First-principles data

Task: estimate the GAM result for HfZr₂ZnP in Cmc2₁ (remark: doubtful: it relaxed to a cell whose proportions differ from the given one's by over 8%).
Answer: average volume per atom 19.7 Å3/atom

Task: estimate the HSE12 result for TiIrGe in Pnma.
Answer: average volume per atom 15.0 Å3/atom

Q: What does r²SCAN+rVV10 give for Li2ReBr6 in P-31m (remark: not the ground state)?
A: The average volume per atom is 25.6 Å3/atom.

Measurements on MoPt2 (Immm) find a volume of 14.77 Å³/atom (diffraction).
Q: What does PET-MAD-S 1.6 (machine-learned potential) give for MoPt2 in Immm?
A: The average volume per atom is 15.1 Å3/atom.

Q: What does PET-OMat-S+D3(BJ) (machine-learned potential) give for Cu₄CoSi₂S₇ in C2 (remark: not the ground state)?
A: The average volume per atom is 17.1 Å3/atom.

Q: What does GGA-PBEsol give for Ge6TeSe5 in Cm?
A: The average volume per atom is 22.5 Å3/atom.

Q: What does PET-OMAD-S (machine-learned potential) give for Ag₂HgSnS₂Te₂ in Fmm2?
A: The average volume per atom is 28.2 Å3/atom.

Q: What does r²SCAN+rVV10 give for RbBaBr₃ in Pmmn?
A: The average volume per atom is 39.1 Å3/atom.

Task: estimate the PET-OMat-S (machine-learned potential) result for In3Te2S2 in P-1.
Answer: average volume per atom 27.6 Å3/atom

Task: estimate the HSE result for Sc₂NbVO₈ in Amm2.
Answer: average volume per atom 13.7 Å3/atom

Task: estimate the HSE result for ordered KAlSe₀.₅S₁.₅ in P1.
Answer: average volume per atom 28.5 Å3/atom

Experimentally, La2S3 (Pnma) has a volume of 25.78 Å³/atom (diffraction).
Q: What does DFT-LDA give for La₂S₃ in R3̄c?
A: The average volume per atom is 27.9 Å3/atom.

Q: What does PET-MAD-S 1.6+D3(BJ) (machine-learned potential) give for ordered Cd₀.₄Zn₀.₆Se in I4̄m2?
A: The average volume per atom is 24.6 Å3/atom.

Task: estimate the r²SCAN result for Lu3InS6 in R-3.
Answer: average volume per atom 23.9 Å3/atom

Task: estimate the MACE-MPA-0 (machine-learned potential) result for Hf₄Ag₃AuCu₁₆ in P4̄3m.
Answer: average volume per atom 14.1 Å3/atom

Q: What does GGA-PBEsol give for Sr₂MgS₃ in P3̄m1?
A: The average volume per atom is 23.3 Å3/atom.

Task: estimate the r²SCAN result for Zr₃Pd₅ in P4/mmm.
Answer: average volume per atom 17.6 Å3/atom

Task: estimate the r²SCAN+rVV10 result for Ca₃PbMo₂O₁₀ in Pmm2.
Answer: average volume per atom 16.7 Å3/atom

Q: What does vdW-DF3-opt2 give for Ir3RuO8 in Immm?
A: The average volume per atom is 10.7 Å3/atom.

Q: What does GGA-PBEsol give for Ta₅Mo in Cmmm?
A: The average volume per atom is 17.2 Å3/atom.

Task: estimate the DFT-LDA result for Al2TeSe4 in I4/m.
Answer: average volume per atom 24.1 Å3/atom

Task: estimate the PET-MAD-S 1.6 (machine-learned potential) result for ordered Hf₂Sb₀.₂₅As₀.₇₅ in Amm2.
Answer: average volume per atom 19.7 Å3/atom

Q: What does GGA-PBEsol give for Mg₃PdIn in C2/m?
A: The average volume per atom is 20.3 Å3/atom.

Task: estimate the GGA-PBEsol result for B₅PAs₃Sb in R3m.
Answer: average volume per atom 14.0 Å3/atom